First-principles data

HSE06 run on LuO6TaTi (P-31c, No. 163) finished: heat of formation = -3.32 eV/atom
r²SCAN run on NpTe (Fm-3m, No. 225) (remark: doubtful; without LO-TO splitting) finished: highest optical phonon frequency at Γ = 139 cm^-1
HSE06+D3 run on C8H6N2O2S4 (P-1, No. 2), pressure: 4 GPa finished: a-axis lattice constant = 4.483 angstrom, c = 9.677 angstrom, ρ_calc = 2.094 g/cm3, mean nearest-neighbour (NN) spacing = 1.289 angstrom, minimum distance from S to its nearest neighbors = 1.625 angstrom, maximum distance from S to its first-shell neighbors = 1.735 angstrom; vs lab value: C8H6N2O2S4 (P-1): a = 4.733, b = 5.627, c = 10.879 Å (single crystal, 298 K, single-crystal X-ray diffraction, on the paper's own axes)
AM05 run on Pb2S3Zn (Immm, No. 71) (remark: doubtful: the gap is so narrow that the bands may be crossed or inverted) finished: computed direct gap E_g,dir = 1.125 eV
HSE06 run on KNbO3 (P4mm, No. 99), biaxial ε_∥ = +2%, (110) plane finished: V/N = 13.3 Å^3/atom; vs lab value: unstrained KNbO3 (P4mm): volume 12.98 Å³/atom (diffraction)
HSE06 run on Hg3Mg5S7Se (P3m1, No. 156) finished: heat of formation = -1.02 eV/atom
PBEsol+D3(BJ) run on I2La2Pb (R-3m, No. 166) (remark: doubtful: the gap is so narrow that the bands may be inverted) finished: electron effective mass = 0.32 m_0
rVV10 run on C4N5S3 (P-1, No. 2) finished: V/N = 13.5 Å^3/atom; vs lab value: volume 13.91 Å³/atom (293 K, diffraction)
PBEsol run on Se4V2Zn (C2/m, No. 12) finished: computed E_gap = 0.00 eV
r²SCAN run on C4Nb2TaW (R3m, No. 160) finished: bulk modulus K = 334 GPa
LDA run on Br2Ca (R-3m, No. 166), cell parameters taken from SrBr2 finished: computed direct gap E_g,dir = 3.926 eV
HSE06 run on InGa2BSb4 (R3m) finished: heat of formation = 0.07 eV/atom
PBEsol run on Ag3Al4Ir6Rh3 (Cm, No. 8), pressure: 8 GPa finished: near-Fermi-level density of states (DOS, window half-width ≈ 0.4 eV) = 0.830 states/eV per atom
r²SCAN run on ZnTa2O6 (C2), +2.4% biaxial strain in the (001) plane finished: computed E_gap = 4.08 eV; vs lab value: unstrained ZnTa2O6 (Pbcn): band gap 4.36 eV
r²SCAN run on MnAl6Ga2 (P-62m) finished: near-Fermi-level density of states (DOS, window half-width ≈ 0.2 eV) = 0.321 states/eV per atom
r²SCAN-L run on Bi2S2ICl (P3m1) (remark: doubtful: it includes the strain energy of another functional's geometry) finished: heat of formation = -0.65 eV/atom